Calculated properties

[GGA-PBE] K2PtH6 (Fm-3m), neutral K vacancy, 36-atom cell: total spin moment per cell = 1 μB, maximum local spin moment = 0.019 μB
[r²SCAN+D3(BJ)-ATM] In3AlGa2S3Se3 (Cm, #8), 2D slab, 1 layer thick (remark: doubtful: it includes the strain energy of another functional's geometry): formation energy from the elements = -0.68 eV per atom
[GGA-PBE] titanium orthosilicate (TiSiO4) (Pmn21, #31), (100) surface plane, 7.1 Å thick: CBM depth below vacuum = 4.35 eV
[r²SCAN] Mg3ZnSe2S2 (Cm): Mg3ZnSe4–Mg3ZnS4 mixing energy (Cm endmembers as reference) = 9.409 meV/atom
[GGA-PBE] YNiAl (P-62m, #189), (10-10) surface plane, 12.1 Å thick: ⟨dNN⟩ = 2.645 Å, slab thickness between the outermost nuclei = 10.77 Å, shortest interatomic distance = 2.521 Å
[rVV10] palladium (Pd) (Fm-3m, #225), (001) surface plane, 13.7 Å thick (remark: doubtful: it includes the strain energy of another functional's geometry): specific surface energy = 1.81 J/m^2 [measured: Pd (fcc, Fm-3m): mean surface energy 2.1 J/m²]
[GGA-PBEsol] SnGeSe4 (I-4), neutral Sn vacancy, under +0.8% of biaxial strain in the (001) plane, 30-atom cell, from the pure elements: defect formation enthalpy ΔHf = 2.53 eV
[PET-MAD-S 1.6 (machine-learned potential)] TaRuN (P4/nmm): incompressibility = 264 GPa
[optB88-vdW] CsSbF6 (R-3), (11-20) surface, 3.8 Å film: specific surface energy = 0.24 J/m^2
[PW91] CdPb (P-6m2, #187), (11-20) surface plane, 5.1 Å thick: specific surface energy = 0.38 J/m^2
[r²SCAN] molybdenum disulfide (MoS2), 2D slab: ionization potential (IP) = 6.09 eV
[HSE06@PBE] magnesium sulfide (MgS), slab cut parallel to the (001) plane, thickness: approx. 10 Å: CBM depth below vacuum = 2.22 eV
[SevenNet-0 (machine-learned potential)] Nb2SC MAX phase, neutral C-site vacancy, 32 atoms per supercell, pure elements as reference: defect formation enthalpy ΔHf = 1.04 eV
[r²SCAN] ordered SnGePI0.5Br0.5, 2D slab (remark: doubtful): ionization potential (IP) = 5.52 eV
[GGA-PBEsol] A7 antimony, with -2% equibiaxial strain applied parallel to (0001): DOS within ~0.4 eV of EF = 0.286 states/eV per atom
[r²SCAN] HfTiZrSe4Te2 (Cm, #8): theoretical band gap = 0.00 eV
[r²SCAN] Ca3ZnCu2O6 (P2/m, #10), neutral O-site vacancy (site 4 of 4), 24-atom supercell (remark: doubtful: the average over energy may be far from the value at the Fermi level itself, and can even change the other way): DOS within ~0.4 eV of EF = 0.089 states/eV per atom
[SevenNet-l3i5 (machine-learned potential)] AlScO3 (C2/m, #12): average volume per atom = 10.7 Å3/atom [measured: AlScO3 (Pnma): volume 9.30 Å³/atom (293 K, diffraction)]
[r²SCAN] GaAl2Sb3 (Imm2, #44), (010) surface plane, 19.6 Å thick: ionization potential (IP) = 4.91 eV
[GGA-PBE] CsGaS2-mC16 (C2/c, #15), (001) surface plane, 11.0 Å thick: CBM depth below vacuum = 2.59 eV
[GGA-PBE] 2H-tungsten ditelluride, 2D slab, 2L: theoretical band gap = 0.96 eV [measured: WTe2 (1T' monolayer, Pmn21): band gap 0.06 eV (monolayer, film, ARPES)]
[LDA] MoSi2-type Au2Al, (001) surface plane, 4.4 Å thick: E_vac − EF = 5.13 eV
[MS2] B4N3P (Cm, #8), (010) surface plane, 5.4 Å thick: CBM depth below vacuum = 2.83 eV
[GGA-PBE] bismuth triiodide (BiI3), 2D slab: average in-plane Young's modulus of the sheet = 9.22 N/m
[LDA] ZrSSe (P-6m2), neutral Zr vacancy (next to 6 S), 24-atom cell, from the pure elements (remark: doubtful: it includes the strain energy of another functional's geometry): defect formation enthalpy ΔHf = 6.28 eV
[GGA-PBE] HfTa4C5 (C2/m), neutral N interstitial, 30-atom cell: DOS within ~0.4 eV of EF = 0.265 states/eV per atom
[r²SCAN+rVV10] ordered GaSe0.25S0.75 (Cm, #8), 2D slab, 3L: effective mass of electrons = 0.25 mₑ
[GGA-PBEsol] Mn2P2As3Cl3 (P31m, #157): magnetic moment per atom = 0.86 μB/atom
[r²SCAN] hafnium trisulfide (HfS3) (P21/m, #11), 2D slab, 1 layer thick: CBM depth below vacuum = 4.78 eV
[LDA] CdHgBeZnS4 (Cm, #8): direction-averaged hole mass mh (harmonic mean) = 0.311 mₑ
[GGA-PBEsol] Fe5Co (Cmmm, #65), (010) surface plane, 6.0 Å thick (remark: doubtful): DOS within ~0.2 eV of EF = 0.921 states/eV per atom
[rSCAN] 2H-NbS2 (P63/mmc), sheet, 2 layers: DOS within ~0.2 eV of EF = 0.842 states/eV per atom